Computed values

Task: estimate the DD-r2SCANH result for 3C-SiC (F4̄3m, No. 216).
Answer: lowest direct band-to-band transition energy minus band gap in DD-r2SCANH 3.51 eV

Q: What does r2SCAN+rVV10 give for YBiO₄ (C2/c, No. 15)?
A: The mass density is 7.73 g/cm3 and the cohesion energy is 5.29 eV atom⁻¹.

Task: estimate the DFT (r2SCAN) result for CoMoN₂ (P6₃/mmc, No. 194).
Answer: cell volume per atom 10 Å^3/atom

Task: estimate the DFT (r2SCAN) result for Ag2Cr2O7 (P-1).
Answer: net magnetic moment μ 0.0 Bohr magnetons per atom

Task: estimate the the Bethe-Salpeter equation (on r2SCAN's bands, from G0W0's gap) result for Ba₂BiSbO₆ (R3̄, No. 148).
Answer: theoretical E_opt (lowest bright exciton, QP gap from G0W0) 4.02 eV

Task: estimate the r2SCAN+rVV10 result for the (061) surface of CsBa2Ir (Cmcm).
Answer: specific surface energy 0.2 J/m²

Task: estimate the DFT (r2SCAN) result for the (102) surface of Ir3AlGe3 (P41212) (remark: may be polar).
Answer: specific surface energy 1.7 J/m²

Task: estimate the DFT (r2SCAN) result for PbNb4O6 (P4/mmm).
Answer: shear modulus G 101 GPa and Young's modulus 261 GPa

Q: What does r2SCAN+U give for Cr₁₂O₁₉ (R3̄, No. 148)?
A: The theoretical Eg is 1.5 eV.

Task: estimate the DFT (r2SCAN) result for NbAl₄ (I4/m, No. 87).
Answer: net magnetic moment μ 0.0 Bohr magnetons per atom

Q: What does DFT (r2SCAN) give for CuAuWTe₄ (Ama2, No. 40)?
A: The B0 is 19 GPa.

Task: estimate the DFT (PBEsol) result for Zr₃B₂C₂ (R3̄m, No. 166).
Answer: mass density 6.52 g/cm3, formation energy ΔEcp relative to the most competing phases 28 meV/atom and electronic density of states at the Fermi level N(EF) 0.12 per eV per atom

Q: What does DFT (PBEsol) give for Al₃Si₂ (011) (Pmma, No. 51)?
A: The specific surface energy is 1.1 J/m².

Q: What does DFT (r2SCAN) give for ZrV₂O₇ (Pa3̄, No. 205)?
A: The mass density is 2.86 g/cm3, the formation energy ΔEcp relative to the most competing phases is -43 meV/atom and the cohesion energy is 6.37 eV atom⁻¹.
When it is measured, the density is 3.0223 g/cm³ (cubic, ceramic, 300 K, XRD Rietveld refinement).

Task: estimate the r2SCAN, from the optical spectrum result for Sr₃FeVReO₉ (P6₃mc, No. 186).
Answer: ωp,intra 1.37 eV

Task: estimate the DFT (r2SCAN) result for KCr₃S₃ (Fmmm, No. 69).
Answer: net magnetic moment μ 0.0 Bohr magnetons per atom

Task: estimate the AMSET (on r2SCAN's bands) result for SrLaGa3O7 (Cmm2) (wavelength: 193, thickness: 1200, diameter: 40, bias: 3, gap: HSE06, bands: semilocal).
Answer: electron mobility in the photodiode 42.5 cm²/Vs and photodiode hole mobility μh 2.7 cm²/Vs

Task: estimate the DFT (r2SCAN) result for HfNb2Cu (C2/m).
Answer: net magnetic moment μ 0.0 Bohr magnetons per atom

Q: What does DFT (r2SCAN) give for FeCoGe₂ (021) (P2₁, No. 4)?
A: The specific surface energy is 1.3 J/m².

Q: What does hybrid DFT (HSE06) give for ZnGa2GeN4 (I-42m)?
A: The theoretical Eg^dir is 3.00 eV, the mass density is 6.10 g/cm3 and the formation energy ΔEcp relative to the most competing phases is 9 meV/atom.
As measured, ZnGa2GeN4 (alloy, P63mc) has a band gap of 3.02 eV.

Task: estimate the hybrid DFT (HSE06) result for Ba3AlO4F (I4/mcm).
Answer: theoretical Eg^dir 5.47 eV

Q: What does hybrid DFT (HSE06) give for RhNbO₄ (I4₁md, No. 109)?
A: The theoretical Eg^dir is 2.52 eV.

Q: What does DD-RSH-CAM with spin-orbit coupling give for BaHfN₂ (P4/nmm, No. 129)?
A: The theoretical minimum direct energy gap less the fundamental gap with the dielectric-dependent range-separated hybrid DD-RSH-CAM is 0.00 eV.

Task: estimate the DFT (r2SCAN) result for MgSc₃N₄ (Pm3̄m, No. 221).
Answer: shear modulus G 121 GPa and Young's modulus 301 GPa